Simulation summary

[PBE+D3] NaYTe4O10 in P4_2/nbc: length of lattice vector a = 8.960 Å, lattice parameter c = 13.515 Å [experimental value: a = 8.934, c = 13.485 Å (298 K, diffraction)]
[PBEsol] rhombohedral CsGeI3: length of lattice vector a = 8.262 Å, lattice parameter c = 10.343 Å [experimental value: a = 8.358, c = 10.61 Å (293 K, diffraction)]
[vdW-DF-cx] LiGaO2 in Pna21: length of lattice vector a = 5.421 Å, unit-cell edge length b = 6.401 Å, lattice parameter c = 5.043 Å [experimental value: a = 5.395, b = 6.367, c = 5.005 Å (diffraction, on the paper's own axes)]
[revTPSS] C40 NbSi2: length of lattice vector a = 4.768 Å, lattice parameter c = 6.576 Å [experimental value: a = 4.78, c = 6.57 Å (CrSi2 type)]
[RPBE] bixbyite Lu2O3: length of lattice vector a = 10.540 Å [experimental value: a = 10.391 Å]
[LDA] C15 ZrCr2 in Fd-3m: length of lattice vector a = 6.986 Å [experimental value: a = 7.207 Å (C15)]
[RPBE] ScAu2 in I4/mmm: length of lattice vector a = 3.603 Å, lattice parameter c = 8.904 Å [experimental value: a = 3.508, c = 8.725 Å (MoSi2 type)]
[BLYP] zinc-blende ZnS in F-43m: length of lattice vector a = 5.542 Å [experimental value: a = 5.406 Å (sphalerite, synthetic)]
[B3LYP] AlB2-type TiB2 in P6/mmm: length of lattice vector a = 3.021 Å, lattice parameter c = 3.255 Å [experimental value: a = 3.028, c = 3.228 Å]
[r2SCAN] Cr2N in P-31m: length of lattice vector a = 4.852 Å, lattice parameter c = 4.534 Å [experimental value: a = 4.8, c = 4.472 Å (N sites partially disordered)]
[HSE06+D3] daubréelite (FeCr2S4) (remark: D3 may have made this false): length of lattice vector a = 9.966 Å [experimental value: a = 9.997 Å (normal spinel, x-ray powder diffraction)]
[r2SCAN+rVV10] NaAsS2 in P21/c: length of lattice vector a = 5.779 Å, unit-cell edge length b = 11.307 Å, lattice parameter c = 5.565 Å, unit-cell angle β = 92.24 degrees
[vdW-DF-cx] L21-Ni2TiAl: length of lattice vector a = 5.841 Å [experimental value: a = 5.87 Å (Cu2AlMn type (L21))]
[OFR2] α-Cd3As2 in I4_1/acd: length of lattice vector a = 12.608 Å, lattice parameter c = 25.414 Å [experimental value: a = 12.67, c = 25.48 Å (α, body-centered tetragonal, single crystal, X-ray Weissenberg photographs)]
[optB86b-vdW] forsterite (Mg2SiO4): length of lattice vector a = 10.228 Å, unit-cell edge length b = 6.002 Å, lattice parameter c = 4.781 Å [experimental value: a = 10.193, b = 5.977, c = 4.752 Å (296 K, diffraction, on the paper's own axes)]
[RPBE] hcp Tc in P63/mmc: length of lattice vector a = 2.764 Å, lattice parameter c = 4.422 Å [experimental value: a = 2.735, c = 4.391 Å (hexagonal)]
[r2SCAN+D3] rock-salt AgF in Fm-3m: length of lattice vector a = 4.893 Å [experimental value: a = 4.92 Å (cF8)]
[revPBE] AlB2-type MgB2 in P6/mmm: length of lattice vector a = 3.092 Å, lattice parameter c = 3.550 Å [experimental value: a = 3.086, c = 3.521 Å (hexagonal, P6/mmm, powder, 300 K, diffraction)]
[revPBE+D3] Fe2P-type Ni2P: length of lattice vector a = 5.782 Å, lattice parameter c = 3.285 Å [experimental value: a = 5.864 Å (Fe2P type, annealed at 850 C, XRD)]
[BEEF-vdW] orthorhombic K3SbS4: length of lattice vector a = 10.981 Å, unit-cell edge length b = 11.575 Å, lattice parameter c = 7.869 Å [experimental value: a = 10.712, b = 11.289, c = 7.705 Å (diffraction, on the paper's own axes)]
[LDA] BaTe4O9 in C2/c: length of lattice vector a = 19.069 Å, unit-cell edge length b = 4.383 Å, lattice parameter c = 22.848 Å, unit-cell angle β = 112.46 degrees
[BEEF-vdW] Hf2SnC MAX phase in P6_3/mmc: length of lattice vector a = 3.345 Å, lattice parameter c = 14.500 Å [experimental value: a = 3.32, c = 14.39 Å (211 MAX phase)]
[SCAN] Pd2ZrSn in Fm-3m: length of lattice vector a = 6.572 Å [experimental value: a = 6.561 Å (cubic MnCu2Al-type full Heusler, 300 K, powder XRD)]
[HSEsol] K3Cr2P3S12 in P21/c (remark: it relaxed far from the starting structure): length of lattice vector a = 9.797 Å, unit-cell edge length b = 12.374 Å, lattice parameter c = 19.265 Å, unit-cell angle β = 113.80 degrees
[vdW-DF3-opt2] tetradymite-type Sb2Te2Se in R-3m: length of lattice vector a = 4.226 Å, lattice parameter c = 29.741 Å [experimental value: a = 4.178, c = 29.896 Å (rhombohedral tetradymite, 300 K, hexagonal setting, powder XRD)]
[PBE0] ThSi2 in P6/mmm: length of lattice vector a = 4.104 Å, lattice parameter c = 4.156 Å [experimental value: a = 4.136, c = 4.126 Å (AlB2 type, low-temperature form)]
[PBE+D3] ilmenite-type NiTiO3 (remark: D3 may have made this false): length of lattice vector a = 5.038 Å, lattice parameter c = 13.693 Å [experimental value: a = 5.03, c = 13.784 Å (295 K, powder X-ray diffraction)]
[MS2] rock-salt TmAs in Fm-3m: length of lattice vector a = 5.675 Å [experimental value: a = 5.711 Å (NaCl type)]
[BLYP] CsSnI3 in Pnma (remark: it relaxed far from the starting structure): length of lattice vector a = 9.205 Å, unit-cell edge length b = 12.824 Å, lattice parameter c = 8.958 Å [experimental value: a = 10.35, b = 4.763, c = 17.684 Å (300 K, X-ray diffraction, on the paper's own axes)]
[PBE0] TlCr5Se8 in C2/m: length of lattice vector a = 18.969 Å, unit-cell edge length b = 3.665 Å, lattice parameter c = 9.122 Å, unit-cell angle β = 105.54 degrees [experimental value: a = 18.699, b = 3.594, c = 8.942 Å (diffraction, on the paper's own axes)]
[optB88-vdW] Al in Fm-3m: length of lattice vector a = 4.054 Å [experimental value: a = 4.05 Å]
[HSE06] La4FeSb2Se10 in Pbcm: length of lattice vector a = 15.636 Å, unit-cell edge length b = 7.951 Å, lattice parameter c = 13.962 Å [experimental value: a = 15.596, b = 7.869, c = 13.96 Å (293 K, diffraction, on the paper's own axes)]